[r²SCAN] face-centered cubic Hf: elastic constant C44 = 72.05 GPa, Drude plasma energy (mean over directions) = 6.091 eV, resistivity times mean free path, ρλ (mean over directions) = 6.785 10⁻¹⁶ Ω m², Poisson's ratio (Hill average) = 0.291, longitudinal speed of sound in a polycrystal = 3.586 km/s, transverse speed of sound in a polycrystal = 1.948 km/s; vs experimental value: Hf (P63/mmc): Poisson's ratio = 0.3 (97.0 wt% Hf, 2.8 wt% Zr); Hf (hcp, P63/mmc): longitudinal speed of sound = 3671 m/s (293 K), transverse speed of sound = 2 km/s
[PET-OMAD-S (machine-learned potential)] ThCr2Si2-type Co2ScSi2: elastic constant C44 = 98.56 GPa, Poisson's ratio (Hill average) = 0.256, longitudinal speed of sound in a polycrystal = 7.242 km/s, transverse speed of sound in a polycrystal = 4.147 km/s, elastic Debye temperature = 579.9 K
[PET-OMat-S (machine-learned potential)] PdAgSn2 [P-3m1]: elastic constant C44 = 28.72 GPa, Poisson's ratio (Hill average) = 0.404, longitudinal speed of sound in a polycrystal = 3.141 km/s, transverse speed of sound in a polycrystal = 1.261 km/s, elastic Debye temperature = 150.4 K
[PBE] fcc Ba: elastic constant C44 = 9.76 GPa
[LDA] MgHg2Te3 [P3m1]: elastic constant C44 = 11.44 GPa, Poisson's ratio (Hill average) = 0.361, longitudinal speed of sound in a polycrystal = 3.015 km/s, transverse speed of sound in a polycrystal = 1.407 km/s, elastic Debye temperature = 147.2 K
[PBEsol] InAl3N2As2 [P-4m2]: elastic constant C44 = 44.34 GPa, Poisson's ratio (Hill average) = 0.304, Vickers hardness (empirical estimate) = 7.478 GPa, longitudinal speed of sound in a polycrystal = 6.106 km/s, transverse speed of sound in a polycrystal = 3.238 km/s, elastic Debye temperature = 423.9 K
[PET-OMAD-S (machine-learned potential)] HfZr3N4 [P-6m2]: elastic constant C44 = 138.9 GPa, Poisson's ratio (Hill average) = 0.237, longitudinal speed of sound in a polycrystal = 6.852 km/s, transverse speed of sound in a polycrystal = 4.022 km/s, elastic Debye temperature = 585.8 K
[PET-OMAD-S (machine-learned potential)] ordered Ge0.25Si0.75 [R3m]: elastic constant C44 = 42.75 GPa, Poisson's ratio (Hill average) = 0.256, Vickers hardness (empirical estimate) = 7.248 GPa, longitudinal speed of sound in a polycrystal = 6.800 km/s, transverse speed of sound in a polycrystal = 3.896 km/s, elastic Debye temperature = 470.1 K
[PET-OMAD-S (machine-learned potential)] AgTlSe2 [I-42d]: elastic constant C44 = 20.83 GPa, Poisson's ratio (Hill average) = 0.366, longitudinal speed of sound in a polycrystal = 3.112 km/s, transverse speed of sound in a polycrystal = 1.431 km/s, elastic Debye temperature = 157.3 K
[PET-OMAD-S (machine-learned potential)] rutile IrO2, pressurized to 9 GPa: elastic constant C44 = 113.6 GPa, Poisson's ratio (Hill average) = 0.372
[PBEsol] BN [F-43m], at 4 GPa: elastic constant C44 = 467.3 GPa, Poisson's ratio (Hill average) = 0.129, longitudinal speed of sound in a polycrystal = 16.17 km/s, transverse speed of sound in a polycrystal = 10.56 km/s, elastic Debye temperature = 1916 K; vs experimental value: BN (cubic, F-43m) at ambient pressure: C44 = 480 GPa, Poisson's ratio = 0.15; BN (cubic, zinc blende, F-43m) at ambient pressure: Debye temperature = 1730 K; BN (zinc blende, F-43m) at ambient pressure: longitudinal speed of sound = 16420 m/s (average calculated from measured elastic moduli), transverse speed of sound = 11200 m/s (orientational average, inelastic X-ray scattering)
[PET-OMAD-S (machine-learned potential)] LiGaSe2 [I-42d]: elastic constant C44 = 25.16 GPa, Poisson's ratio (Hill average) = 0.308, longitudinal speed of sound in a polycrystal = 3.743 km/s, transverse speed of sound in a polycrystal = 1.971 km/s, elastic Debye temperature = 230.7 K
[AM05] Na [Im-3m]: elastic constant C44 = 6.17 GPa, Drude plasma energy (mean over directions) = 5.952 eV, resistivity times mean free path, ρλ (mean over directions) = 14.23 10⁻¹⁶ Ω m², Poisson's ratio (Hill average) = 0.336; vs experimental value: C44 = 4.19 GPa (single crystal, 299 K, adiabatic), plasma energy = 5.91 eV (from optical plasma edge, core polarisation neglected), Poisson's ratio = 0.34 (bcc, 298 K, annealed)
[PET-OMAD-S (machine-learned potential)] Hf2ZrC3 [P-3m1]: elastic constant C44 = 178.9 GPa, Poisson's ratio (Hill average) = 0.221, longitudinal speed of sound in a polycrystal = 6.310 km/s, transverse speed of sound in a polycrystal = 3.779 km/s, elastic Debye temperature = 537.7 K
[PET-OMAD-S (machine-learned potential)] TiTaNbAl5 [P4/mmm]: elastic constant C44 = 89.08 GPa, Poisson's ratio (Hill average) = 0.255, longitudinal speed of sound in a polycrystal = 6.003 km/s, transverse speed of sound in a polycrystal = 3.441 km/s, elastic Debye temperature = 451.7 K
[PBEsol] HfPd2Li [Fm-3m]: elastic constant C44 = 37.12 GPa, Poisson's ratio (Hill average) = 0.456
[PBEsol] B2 CoAl [Pm-3m]: elastic constant C44 = 152.2 GPa, Poisson's ratio (Hill average) = 0.246, longitudinal speed of sound in a polycrystal = 7.453 km/s, transverse speed of sound in a polycrystal = 4.326 km/s, elastic Debye temperature = 637.8 K; vs experimental value: Debye temperature = 630 K (calorimetric, adiabatic low-temperature calorimetry)
[PET-OMAD-S (machine-learned potential)] 1T-PdTe2, pressurized to 2 GPa: elastic constant C44 = 45.16 GPa, Poisson's ratio (Hill average) = 0.330, longitudinal speed of sound in a polycrystal = 3.893 km/s, transverse speed of sound in a polycrystal = 1.963 km/s, elastic Debye temperature = 229.9 K; vs experimental value: PdTe2 (trigonal CdI2 type, P-3m1) at ambient pressure: Debye temperature = 202 K (single crystal, calorimetric, thermal relaxation calorimetry)
[PBEsol] Ta2NbN3 [R32]: elastic constant C44 = 248.7 GPa, Poisson's ratio (Hill average) = 0.219, longitudinal speed of sound in a polycrystal = 7.278 km/s, transverse speed of sound in a polycrystal = 4.367 km/s, elastic Debye temperature = 653.7 K
[r²SCAN] AgCd [Pm-3m]: elastic constant C44 = 51.92 GPa, Drude plasma energy (mean over directions) = 9.342 eV, resistivity times mean free path, ρλ (mean over directions) = 8.997 10⁻¹⁶ Ω m², Poisson's ratio (Hill average) = 0.401
[PBEsol] ordered In0.5Ga0.5O [R-3m]: elastic constant C44 = 47.55 GPa, Poisson's ratio (Hill average) = 0.280, longitudinal speed of sound in a polycrystal = 5.870 km/s, transverse speed of sound in a polycrystal = 3.244 km/s, elastic Debye temperature = 461.5 K
[PET-OMAD-S (machine-learned potential)] ordered Zr0.5Hf0.5N [R-3m], lattice fixed to that of ZrTiN2: elastic constant C44 = 282.1 GPa, Poisson's ratio (Hill average) = 0.288, longitudinal speed of sound in a polycrystal = 7.359 km/s, transverse speed of sound in a polycrystal = 4.013 km/s, elastic Debye temperature = 607.8 K
[MACE-MPA-0 (machine-learned potential)] CaC2 [I4/mmm]: elastic constant C44 = 4.88 GPa, Poisson's ratio (Hill average) = 0.350
[PET-MAD-S 1.6 (machine-learned potential)] VMoC [I-4m2]: elastic constant C44 = 88.61 GPa, Poisson's ratio (Hill average) = 0.297, longitudinal speed of sound in a polycrystal = 6.768 km/s, transverse speed of sound in a polycrystal = 3.636 km/s, elastic Debye temperature = 529.9 K